Computed values

Crystal & Space group & Case & Method & Remark & Result & experiment \\
\hline
Hf4TiSSe9 & Cm & - & optB88-vdW & doubtful: the gap is so narrow that the bands may be inverted & direction-averaged hole mass m$_{h}$ (harmonic mean) 0.237 m_e & - \\
Ga$_{4}$Rh & P$\bar{4}$2$_{1}$c, no. 114 & - & PET-OMat-S (machine-learned potential) & - & formation energy -0.28 eV/atom & - \\
HfS$_{2}$SnTe$_{2}$ & P3m1, no. 156 & neutral Te-on-S antisite defect (Te$_{\mathrm{S}}$) (next to 3 Hf), supercell of 24 atoms & LDA & - & near-Fermi-level density of states (DOS, window half-width ≈ 0.4 eV) 0.278 states/eV per atom & - \\
AsCu$_{3}$Se$_{4}$ & P$\bar{4}$3m, no. 215 & - & AM05 & - & formation energy -0.11 eV/atom & AsCu3Se4 (I-42m): formation enthalpy = -150 kJ/mol, or -0.19 eV per atom (at 298 K, by electromotive force measurements) \\